Calculated properties

GeMgO2 (R-3m) by DFT (PBEsol) → hole mass (harmonic mean over directions) 0.497 m_e
In2PSb (P-4m2) by PET-OMAD-S (machine-learned potential) → volume 30 Å³ per atom
MoNW (R3m) by DFT (r2SCAN) → density of states within about 0.2 eV of the Fermi level 0.524 states/eV per atom, mean Fermi velocity 3.997 10⁵ m/s, Drude plasma energy (mean over directions) 4.544 eV, Drude plasma energy (in the basal plane) 4.876 eV, Drude plasma energy (along c) 3.794 eV, resistivity times mean free path, ρλ (mean over directions) 11.11 10⁻¹⁶ Ω m²
rock-salt YBi (Fm-3m) by PET-OMAD-S (machine-learned potential) → bulk modulus 58 GPa
InAl2P2As (I-4m2) by PET-OMAD-S (machine-learned potential) → elastic constant C44 44.96 GPa, Poisson's ratio (Hill average) 0.292, Vickers hardness (empirical estimate) 5.198 GPa, longitudinal speed of sound in a polycrystal 5.623 km/s, transverse speed of sound in a polycrystal 3.046 km/s, elastic Debye temperature 356.9 K
AgCd (Pm-3m), +1.2% uniaxial strain along [111] by PET-OMAD-S (machine-learned potential) → volume 18 Å³ per atom; vs experimental value: unstrained AgCd (Pm-3m): volume = 18.46 Å³/atom (diffraction)
MgO3Zn2 (P3m1), +1% uniaxial strain along [0001] by SevenNet-0 (machine-learned potential) → volume 12 Å³ per atom
Ga2InN3 (I-4m2) by DFT (PBEsol) → calculated band gap 0.7 eV